MS-PBEl predicts that Zr2ZnAl (space group Cmmm) has a cell volume per atom of 19 A^3/atom.
mBEEF predicts that antiperovskite Sc3InN (space group Pm-3m) has a cell volume per atom of 18 A^3/atom. Measurements on it find a volume of 17.60 Å³/atom (diffraction).
rVV10 gives Ca3Tl3SeS2Cl3 (space group Cm) (+2% uniaxial strain along [100], other dimensions held) a minimum optical phonon frequency ω_min at the Γ point (imaginary modes negative) of 40.93 1/cm.
vdW-DF predicts that In2GaAlSbAs2P (space group Cm) has a ΔH_mix relative to In2GaAlAs3P (Cm) and In2GaAlSb3P (Cm) of 16.54 meV/atom.
GGA-PBEsol gives ordered Ba0.8Ca0.2Se (space group R-3m) a cell volume per atom of 33 A^3/atom.
GGA-PBEsol predicts that LiSeSbS (space group Pm) has a theoretical density of 4.514 g/cm^3, a mean NN distance of 2.550 angstrom, a lattice parameter along the a axis of 3.970 angstrom, a lattice constant b of 3.968 angstrom, a unit-cell parameter c of 5.598 angstrom and a conventional unit cell angle β of 90.49 degrees.
optPBE-vdW gives Ti3Ir2NiGa3 (space group P-62m) a density of states within about 0.2 eV of the Fermi energy of 0.340 states/eV per atom.
PET-OMAD-S (machine-learned potential) predicts that NbRuMo2 (space group P4/mmm) has a Hill-averaged shear modulus GH of 76.92 GPa, a Hill-averaged Young's modulus of 209.0 GPa, a second-order elastic constant C11 of 353.7 GPa, a second-order elastic constant C12 of 190.2 GPa, a second-order elastic constant C13 of 196.1 GPa and a second-order elastic constant C33 of 342.2 GPa.